Computed values

1. orthorhombic TaMoCN (Pmn21): GGA-PBEsol bulk resistivity at room temperature 45.8 uOhm cm
2. triclinic Zr2Ta5NbO12 (P1): GGA-PBEsol heat of formation -2.70 eV per atom
3. SrMgAl3 (I-4m2): SevenNet-0 (machine-learned potential) C44 18.33 GPa, ν_VRH 0.339, longitudinal sound speed in the polycrystalline material 4.809 km/s, transverse wave speed cT in a polycrystalline solid 2.373 km/s, Debye characteristic temperature from elastic data 275.8 K
4. Mg2Si2PAs3 (C2): GGA-PBEsol (remark: doubtful) static k value 12.3
5. tetragonal Ca4BiSeSI (I-4m2): HSE conduction-band effective mass 0.32 m0
6. CoInSn4 (P4/mmm): LAK average volume per atom 26.3 Å^3/atom
7. cubic Nb2CrMn (Fm-3m), -1% uniaxial deformation along [001]: HSE computed band gap Eg 0.00 eV
8. Au2AgNiIn2 (C2), +2% biaxial strain in the (010) plane: vdW-DF3-opt2 DOS within ~0.2 eV of EF 0.433 states/eV per atom
9. hexagonal zinc telluride (P6422), -1.6% uniaxial deformation along [1-100]: GW (G0W0 from r2SCAN) computed band gap Eg 1.45 eV [experiment: unstrained ZnTe (F-43m): band gap 2.39 eV (2 K)]
10. tetragonal Sc2As (P4/nmm): optB86b-vdW average volume per atom 19.6 Å^3/atom
11. cubic indium niobate (F-43m): GGA-PBEsol computed band gap Eg 4.46 eV
12. Sc2CuGa3 (P3m1): PET-OMat-S (machine-learned potential) (remark: without LO-TO splitting) maximum zone-center phonon frequency (no LO-TO splitting) 256 cm^-1